{"compound": "ReRh3", "space_group": "P63/mmc", "method": "r²SCAN", "density of states within about 0.2 eV of the Fermi level [states/eV per atom]": 1.099}
{"compound": "barium iron tantalate", "space_group": "P4/mmm, No. 123", "method": "GGA-PBEsol", "density of states within about 0.2 eV of the Fermi level [states/eV per atom]": 0.234, "spin polarisation near the Fermi level [%]": -50.72, "largest spin moment on one atom [μB]": 3.256}
{"compound": "rock-salt ScN", "space_group": "Fm-3m", "system": "+2.25% shear strain between [110] and [001]", "method": "GGA-PBE", "density of states within about 0.2 eV of the Fermi level [states/eV per atom]": 0.024}
{"compound": "Cd4ZrCaSb4", "space_group": "P2/m, No. 10", "method": "r²SCAN", "remark": "doubtful", "density of states within about 0.2 eV of the Fermi level [states/eV per atom]": 0.257}
{"compound": "Zr2AsO", "space_group": "R-3m", "system": "at 7.5 GPa", "method": "WC", "density of states within about 0.2 eV of the Fermi level [states/eV per atom]": 0.531, "mean Fermi velocity [10⁵ m/s]": 4.640}
{"compound": "MoTaTe4", "system": "isolated sheet", "method": "GGA-PBE", "density of states within about 0.2 eV of the Fermi level [states/eV per atom]": 0.327}
{"compound": "1T-TiSSe", "space_group": "P3m1", "method": "rev-vdW-DF2", "density of states within about 0.2 eV of the Fermi level [states/eV per atom]": 0.235, "mean Fermi velocity [10⁵ m/s]": 3.502, "shear modulus (Hill average) [GPa]": 27.08, "Young's modulus (Hill average) [GPa]": 65.78, "elastic constant C11 [GPa]": 121.2, "elastic constant C12 [GPa]": 26.54}
{"compound": "IrCoCu2Al4", "space_group": "Cmm2", "method": "GGA-PBE", "density of states within about 0.2 eV of the Fermi level [states/eV per atom]": 0.094}
{"compound": "ZrTa2HfN4", "space_group": "Cmmm", "system": "at 3 GPa", "method": "WC", "density of states within about 0.2 eV of the Fermi level [states/eV per atom]": 0.369}
{"compound": "InSbTe3", "space_group": "Immm, No. 71", "system": "at 4 GPa", "method": "LDA", "remark": "doubtful", "density of states within about 0.2 eV of the Fermi level [states/eV per atom]": 0.339}
{"compound": "GaScCuO4", "space_group": "R3m, No. 160", "method": "BLYP", "density of states within about 0.2 eV of the Fermi level [states/eV per atom]": 0.440, "spin polarisation near the Fermi level [%]": -67.52, "largest spin moment on one atom [μB]": 0.506}
{"compound": "Ru2C3", "space_group": "P63/mmc", "system": "on the lattice of Ru2B3", "method": "PW91", "density of states within about 0.2 eV of the Fermi level [states/eV per atom]": 0.691}
{"compound": "IrTiO4", "space_group": "Cmmm, No. 65", "system": "+2% uniaxial strain along [001]", "method": "LDA", "density of states within about 0.2 eV of the Fermi level [states/eV per atom]": 0.370}
{"compound": "MoHf5C4", "space_group": "P-3m1, No. 164", "system": "at 4 GPa", "method": "LAK", "density of states within about 0.2 eV of the Fermi level [states/eV per atom]": 0.333}
{"compound": "NbTi3Si3Ge", "space_group": "Pm", "system": "+2% uniaxial strain along [100]", "method": "LAK", "density of states within about 0.2 eV of the Fermi level [states/eV per atom]": 0.528}
{"compound": "2H-silver nickelate", "space_group": "P6_3/mmc, No. 194", "method": "PW91", "density of states within about 0.2 eV of the Fermi level [states/eV per atom]": 0.524, "spin polarisation near the Fermi level [%]": 75.13, "largest spin moment on one atom [μB]": 0.734, "experimental value": "AgNiO2 (2H delafossite, charge-ordered tripled cell, P6322): ordered moment 1.552 μB (for Ni, 4 K, neutron powder diffraction)"}